First-principles data

compound  space group  case  experiment  method  result
cubic Au  Fm-3m, no. 225  (111) facet, t_film = 21.2 Å  bulk Au (Fm-3m): band gap 0 eV (a metal, no gap)  PBEsol+D3  calculated energy gap 0.00 eV
orthorhombic AlYSi  Cmcm, no. 63  -  a = 3.995, b = 10.298, c = 5.708 Å (powder XRD refinement, on the paper's own axes)  PBE  unit cell dimension a 4.006 angstrom; b-axis length 10.31 angstrom; unit-cell parameter c 5.717 angstrom; ρ_calc 4.049 g/cm^3; nearest-neighbor distance averaged over all atoms 2.750 angstrom; minimum distance between any two atoms 2.664 angstrom
TiO₂(B)  -  -  a = 12.179, b = 3.741, c = 6.525 Å (powder, diffraction, on the paper's own axes), density 3.73 g/cm³ (TiO2(B), monoclinic)  PBE  unit cell dimension a 12.29 angstrom; b-axis length 3.763 angstrom; unit-cell parameter c 6.627 angstrom; ρ_calc 3.620 g/cm^3; nearest-neighbor distance averaged over all atoms 1.866 angstrom; β (conventional cell) 107.0 °
orthorhombic TaAlLi₄O₆  Amm2, no. 38  (010) facet, t_film = 10.3 Å  -  HSE06@PBE  IP 6.39 eV
2H-SiGe  -  (11-20) facet, H-passivated thin film, t = 5.8 Å  -  LDA  IP 4.92 eV
In3PSb2  P3m1  -  -  r²SCAN+D3(BJ)  E_form -0.21 eV/atom
Al2AsSb  Cm  -  -  PET-OMat-S (machine-learned potential)  average volume per atom 21.2 Å^3/atom
trigonal AlCo₂  P-3m1, no. 164  -  -  r²SCAN  net spin moment 0.92 μB per atom